Computed values

Within RPBE, a (100)-oriented BiNiO₄ surface (space group I4₁md) (remark: relaxed again to a volume 8% larger than its try's) is found to have an adsorption energy of atomic hydrogen at the GGA-RPBE level of -1.96 eV, a ΔE_ads(CH₃) at the RPBE level of -0.63 eV and a DFT-RPBE adsorption energy of atomic hydrogen minus that of CH₃ of -1.33 eV.
Li₅ReN₄ (space group Pmmn) was studied in r²SCAN+rVV10, where its V/N equals 10.6 A^3/atom.
Within r²SCAN, a (112)-oriented NbPd₆Al surface (space group P4/mmm) is found to have a WF of 4.82 eV.
Ba₂SmInSe₅ (space group Cmc2₁) was studied in r²SCAN+rVV10 (remark: 4f moments left out), where its magnetic moment per atom equals 0.00 Bohr magnetons per atom.
Within r²SCAN, MgSb2O6 (space group P-31m) is found to have a V/N of 11.7 A^3/atom. In experiments on MgSb2O6 (P42/mnm), the volume is 10.97 Å³/atom (diffraction).
Sc₂TiO₅ (space group Cmc2₁) was studied in HSE, where its ΔHf equals -3.55 eV atom⁻¹.
Sc₄SeS₄ (space group I4/m) was studied in r²SCAN, where its bulk modulus K equals 83 GPa.
Within r²SCAN, Ti₃O₅ (space group C2/m) is found to have a density of 4.28 g/cc, a ΔE vs. competing phases of 4 meV atom⁻¹ and a DOS(EF) of 0.25 per eV per atom. Measurements on it find a density of 4.24 g/cm³ (monoclinic, theoretical density).
Sn2Te3 (space group R-3m) was studied in r²SCAN+rVV10, where its magnetic moment per atom equals 0.00 Bohr magnetons per atom.
Within r²SCAN, NiBeP (space group Pnma) (without spin polarization) is found to have a density of 4.92 g/cc, a cohesive energy of 4.24 eV atom⁻¹ and a DOS(EF) of 0.41 per eV per atom.
Within r²SCAN, cubic Pb₂MgWO₆ is found to have a ΔHf of -2.08 eV atom⁻¹.
La₂CdO₂Se₂ (space group P4₂/nmc) was studied in r²SCAN+rVV10, where its shear modulus of elasticity equals 37 GPa and its modulus of elasticity in tension equals 95 GPa.